At the vdW-DF-cx level, the VMo₄ (010) surface (space group Fmmm, orthorhombic) (d_slab = 4.4 Å) shows a work function of 4.29 eV.
At the GGA-PBEsol level, the (001) surface of WMoSi4 (space group I41/amd) (3.9 Å film) shows a work function of 4.49 eV.
According to optB88-vdW, the TaNbC (11-20) surface (space group P3m1, trigonal) (d_slab = 7.8 Å) has a work function of 3.85 eV.
At the r²SCAN level, the ordered Hf₀.₅Ti₀.₅N (010) surface (space group Pmmn, orthorhombic) (d_slab = 6.6 Å) shows a work function of 2.32 eV.
In experiments on In (I4/mmm), the work function is 4 eV. At the GGA-PBEsol level, the bcc indium metal (110) surface (d_slab = 16.2 Å) shows a work function of 3.97 eV.
In experiments on TiN (Fm-3m), the work function is 4.6 eV. At the PBE+rVV10L level, the (001) face of osbornite (titanium(III) nitride) (d_slab = 17.0 Å) shows a work function of 3.06 eV.
At the GGA-PBE level, the CdSnTe₂ (11-20) surface (space group R-3m, rhombohedral) (d_slab = 6.7 Å) shows a work function of 4.58 eV.
According to PW91, the (110) surface of CsCl-type RuSi (space group Pm-3m) (6.2 Å film) has a work function of 4.74 eV.
According to GGA-PBE, the CuNi₃Sn₂ (001) surface (space group Immm, orthorhombic) (d_slab = 6.4 Å) has a work function of 4.39 eV.
At the LDA level, the indium monobismuthide (11-20) surface (space group P6₃/mmc, hexagonal) (d_slab = 8.7 Å) shows a work function of 4.54 eV.
At the MS2 level, a two-dimensional (2D) nanosheet of MoReS₄ (space group Cm, monoclinic) (1-layer) shows a work function of 4.64 eV.
At the RPBE level, the manganese monoselenide (001) surface (space group Fm-3m, cubic) (d_slab = 13.1 Å) (remark: not the ground state) shows a work function of 3.85 eV.
At the GGA-PBE level, the PtNiCuZn (110) surface (space group Pmm2, orthorhombic) (d_slab = 4.3 Å) shows a work function of 5.01 eV.
According to r²SCAN, the ScCu₂N₂Cl (11-20) surface (space group P-6m2, hexagonal) (d_slab = 4.8 Å) has a work function of 4.73 eV.
According to AM05, the cadmium monoxide (001) surface (space group Fm-3m, cubic) (d_slab = 7.1 Å) (remark: doubtful) has a work function of 4.82 eV.
Experiment gives Pt (fcc, Fm-3m) a work function of 5.65 eV (298 K). According to GGA-PBE, the hcp platinum (11-20) surface (d_slab = 8.3 Å) has a work function of 5.29 eV.
At the GGA-PBE level, the ordered NiSi₀.₅Ge₀.₅ (010) surface (space group Pmc2₁, orthorhombic) (d_slab = 5.8 Å) shows a work function of 4.33 eV.
According to PBE+D3(BJ), a two-dimensional (2D) nanosheet of GaSbTe₃ (space group R3m, rhombohedral) (2-layer slab) (remark: doubtful) has a work function of 4.50 eV.
According to GGA-PBE, the LaNiBN (100) surface (space group P4/nmm, tetragonal) (d_slab = 5.6 Å) has a work function of 2.91 eV.
At the GGA-PBE level, the (11-20) surface of PtCuGaAs (space group P3m1) (3.8 Å film) shows a work function of 4.50 eV.
At the GGA-PBEsol level, the PtAu (11-20) surface (space group P-6m2, hexagonal) (d_slab = 8.3 Å) shows a work function of 5.27 eV.
According to GGA-PBE, the BeFeNi₂ (110) surface (space group P4/mmm, tetragonal) (d_slab = 3.6 Å) has a work function of 4.75 eV.
In the lab, BaCu (P63/mmc) shows a work function of 2.5 eV. At the LDA level, the BaCu (10-10) surface (space group P6₃/mmc, hexagonal) (d_slab = 7.8 Å) shows a work function of 1.84 eV.
According to GGA-PBEsol, the ZrBeSi (11-20) surface (space group P6₃/mmc, hexagonal) (d_slab = 9.3 Å) has a work function of 4.45 eV.